DFT results

compound; symmetry; case; theory; remark; result; observed
cubic CaPtSn; P213; fixed SrPtSn cell; DFT (LDA); -; average DOS within approximately ±0.4 eV of the Fermi level 0.495 states/eV per atom; -
trigonal lanthanum lutetium oxide; P3m1; -1.6% equibiaxial strain in (11-20); DFT-PBEsol; -; effective mass of electrons 1.07 m_0; -
orthorhombic bismuth tungstate; Aea2; -2% equibiaxial strain in (100); DFT-r2SCAN; -; volume 13.5 Å³/atom; unstrained Bi2WO6 (Pca21): volume = 13.55 Å³/atom (diffraction)
cubic TaW2Cu; Fm-3m; -; DFT-HSE06; -; average DOS within approximately ±0.2 eV of the Fermi level 0.482 states/eV per atom; -
Mn3CoSn4; P4/mmm; -; DFT-PBEsol; -; magnetic moment per atom 1.21 Bohr magnetons per atom; -
Ag3PSe4; Pmn21; +1.5% biaxial strain in the (001) plane; DFT-PBEsol; -; "strain-induced change in total energy 2.733 meV/atom; mean in-plane normal stress in the tension-positive convention 1.268 GPa"; -
tetragonal bismuth oxybromide; -; under biaxial strain of -4.5% in the (001) plane, other dimensions fixed; HSE06+D3; -; "calculated lowest direct band-gap energy E_dir 3.986 eV; median optical transition energy 7.107 eV; strain-induced change in total energy 53.40 meV/atom; mean in-plane normal stress in the tension-positive convention -9.541 GPa"; unstrained BiOBr (P4/nmm): smallest direct gap = 3.0 eV (293 K, optical absorption)
tetragonal Ta3Au5; P4/mmm; -; DFT-PBEsol; -; E_f -0.01 eV atom⁻¹; -
hexagonal CeAgCd; P-62m; fixed CeCuCd cell; HSE12s; -; calculated band gap 0.00 eV; -
tetragonal TiAu4; I4/m; +1% strain applied along the [100] axis; DFT-r2SCAN; -; average DOS within approximately ±0.2 eV of the Fermi level 0.638 states/eV per atom; -
NbGe7C8; P3m1; -; DFT-PBEsol; -; E_f 0.38 eV atom⁻¹; -
orthorhombic Ti3VO8; Immm; -; WC; -; "average DOS within approximately ±0.4 eV of the Fermi level 0.279 states/eV per atom; spin polarization near the Fermi level 90.29 %; maximum local spin moment 0.880 μB"; -
C16H6Cl2N4; P21/c; at 1 GPa; r2SCAN+D3(BJ); -; volume 10.5 Å³/atom; C16H6Cl2N4 (P21/c) at ambient pressure: volume = 11.69 Å³/atom (296 K, diffraction)
Ga4Al3SbAs6; R3m; -; SCAN; doubtful: it includes the strain energy of another functional's geometry; E_f -0.40 eV atom⁻¹; -
trigonal Ni4In3Sn2Sb; P3m1; -1.2% equibiaxial strain in (0001); CHGNet 0.3.0 (machine-learned potential); -; "strain-induced change in total energy 1.241 meV/atom; mean in-plane normal stress in the tension-positive convention -0.848 GPa"; -
BaTiAs2O8; P-3; -; MACE-MPA-0 (machine-learned potential); -; volume 15.3 Å³/atom; -